Simulation summary

Cu₃Zr₅ (space group P4/mmm, No. 123) was studied in EAM (force field) (remark: doubtful: it relaxed to a cell whose proportions differ from the given one's by over 8%), where its volume equals 17.9 Å^3/atom.
Within PET-MAD-S 1.6+D3(BJ) (machine-learned potential), Mg2Al2Se5 (space group P-3m1) (at 2 GPa) is found to have a volume of 22.0 Å^3/atom.
C₂₂H₁₂N₂O₂S (space group P-1, No. 2) was studied in rVV10, where its volume equals 9.9 Å^3/atom. Experiment gives it a volume of 10.21 Å³/atom (173 K, diffraction).
Within PBEsol, B2 CaSe is found to have a volume of 23.2 Å^3/atom.
NbZr₂Hf₂S₁₀ (space group P3m1, No. 156) ((0001)-plane biaxial strain: +1%) was studied in r2SCAN+D3(BJ), where its volume equals 22.1 Å^3/atom.
Pt₂NbLi (space group P4/mmm, No. 123) was studied in TPSS, where its volume equals 14.6 Å^3/atom.
Within r2SCAN, In₂HgO₄ (space group Fd-3m, No. 227) is found to have a volume of 14.4 Å^3/atom.
NaBa3Ta2O9 (space group P-3m1) was studied in r2SCAN, where its volume equals 14.6 Å^3/atom.
Ta₂Bi₂O₇ (space group Fd-3m, No. 227) was studied in r2SCAN, where its volume equals 13.9 Å^3/atom.
SnMo₅ (space group Cmmm, No. 65) was studied in SOGGA, where its volume equals 15.9 Å^3/atom.
Within r2SCAN, LiAlSe2 (space group I-42d) is found to have a volume of 23.1 Å^3/atom.
Ir₄CoY (space group Cmmm, No. 65) (pressure: 10 GPa) was studied in PBEsol, where its volume equals 15.5 Å^3/atom.